How well do first-principles methods describe C44H28 (P-1)?

Band gap: calculated: r²SCAN+rVV10 1.08 eV; r²SCAN+D4 0.65 eV; SCC-DFTB+LJ (tight binding) 1.36 eV; HISS 1.33 eV; DFT (LDA) 0.72 eV; HSE06+D3 1.26 eV; SCAN+rVV10 0.60 eV | expt.: 1.78 eV (optical gap, 10 K, reflectance and transmission); 1.84 eV (optical gap, single crystal, 20 K, transmission EELS)
Volume: calculated: r²SCAN+rVV10 9.44 Å³/atom; SCAN+rVV10 8.852 Å³/atom; HSE06+D3 9.339 Å³/atom; SevenNet-0+D3(BJ) (machine-learned potential) 8.837 Å³/atom; r²SCAN+D4 9.097 Å³/atom | expt.: 9.68 Å³/atom (293 K, diffraction); 11.02 Å³/atom (293 K, diffraction); 9.19 Å³/atom (90 K, diffraction); 9.61 Å³/atom (103 K, diffraction)